- NaInRe2O8 (space group I-4): DFT-PBEsol computed min. direct gap 2.002 eV
- Li2TaNbO6 (space group C2), (001)-plane biaxial strain: +0.75%: HSE06@PBE computed min. direct gap 5.885 eV
- Mo4SSe7 (space group P3m1), (0001)-plane biaxial strain: -1.5%: PBE+D3(BJ) computed min. direct gap 1.180 eV
- Ba2BiTaSe6 (space group Fm-3m): revPBE computed min. direct gap 0.669 eV
- CaGa2P2 (space group P63/mmc), (0001)-plane biaxial strain: +1.6%: DFT-PBE (remark: doubtful: the gap is so narrow that the bands may be crossed or inverted) computed min. direct gap 0.366 eV
- strontium hafnate (space group Imma): HSE03 computed min. direct gap 5.477 eV [expt.: SrHfO3 (Pnma): band gap 6.1 eV (film, spectroscopic ellipsometry)]
- wurtzite germanium carbide, at 4.5 GPa: GW (G₀W₀@PBEsol) computed min. direct gap 4.136 eV
- Sr2TiSnO6 (space group I4/m), +1.5% uniaxial strain along [001], other dimensions held: DFT (LDA) computed min. direct gap 2.932 eV
- SiSe2 (space group P3121): PBE0 computed min. direct gap 3.207 eV
- HfTi3O8 (space group Cm), (010)-plane biaxial strain: +1.2%: DFT-PBE computed min. direct gap 3.052 eV
- lithium barium fluoride (space group Pm-3m): HSE06@PBE computed min. direct gap 8.789 eV [expt.: band gap 9.8 eV]
- cubic lead zirconate (space group Pm-3m), initialized in Pm-3m symmetry: HSE06@PBE computed min. direct gap 3.495 eV
- TlGaSSe, free-standing 2D crystal: PBE+D4 computed min. direct gap 0.408 eV
- Hf2N2S (space group Immm): GW (G₀W₀@PBEsol) computed min. direct gap 2.987 eV
- WCr3O12 (space group Pm), +2.4% biaxial strain in the (001) plane: rev-vdW-DF2 computed min. direct gap 1.218 eV
- BaPbSn2O6 (space group Amm2), on the lattice of SrPbSn2O6: PBE0 computed min. direct gap 3.998 eV
- PbGeSi2O8 (space group C2): HSE06@PBE computed min. direct gap 3.730 eV
- Pb2MgSe3 (space group P-3m1): DFT-PBEsol computed min. direct gap 0.510 eV
- ScAgTe2 (space group R3m): DFT (LDA) (remark: doubtful: the gap is so narrow that the bands may be crossed or inverted) computed min. direct gap 0.767 eV
- Cd2Sc2InGaO8 (space group C2/m), (010)-plane biaxial strain: -3%, cell clamped out of plane: WC computed min. direct gap 1.932 eV
- Ta2O5 (space group Pmm2): HSE06@PBE computed min. direct gap 4.452 eV [expt.: Ta2O5 (Amm2): band gap 4.0 eV (powder, diffuse reflectance)]
- SiO2 (space group C2), -2% uniaxial strain along [010]: PBE+D3(BJ) computed min. direct gap 5.753 eV [expt.: unstrained SiO2 (P42/mnm): optical gap 8.75 eV (single crystal, 290 K, optical absorption threshold)]
- Ga3AlO6 (space group Cm), uniaxially strained by +3.6% along [100], zero transverse strain: DFT (r2SCAN) computed min. direct gap 3.134 eV [expt.: Al0.5Ga1.5O3 (alloy, monoclinic beta, C2/m): band gap 5.15 eV (film, XPS energy loss onset)]
- sodium aluminum molybdate (space group P-3m1), at 1.5 GPa: HSE06@PBE computed min. direct gap 5.752 eV [expt.: NaAlMo2O8 (monoclinic, C2/c) at ambient pressure: optical gap 4.5 eV (ceramic, diffuse reflectance)]
- cubic calcium zirconate, at 3 GPa: GW (G₀W₀@PBE) computed min. direct gap 5.414 eV
- kieserite-type MgH2SeO5, +3% [010] uniaxial strain: DFT-PBE computed min. direct gap 3.383 eV
- Mg5Cd3S8 (space group P222), +0.5% [100] uniaxial strain: HSE06@PBE computed min. direct gap 3.403 eV
- WSeTe (space group P-6m2), +0.5% biaxial strain in the (0001) plane: HSE06@PBE computed min. direct gap 0.998 eV
- CsAu2Br3 (space group Cmcm): HSE06@PBE computed min. direct gap 2.377 eV
- HfZrTi2S8 (space group Pm): PBE0+D3(BJ)-ATM computed min. direct gap 1.992 eV
- KO3Br (space group R3m), +1.6% [1-100] uniaxial strain: DFT-PBEsol computed min. direct gap 3.737 eV
- Hf4ZrSe10 (space group P-3m1), -1.6% biaxial strain in the (0001) plane: rev-vdW-DF2 (remark: doubtful: the gap is so narrow that the bands may be crossed or inverted) computed min. direct gap 1.019 eV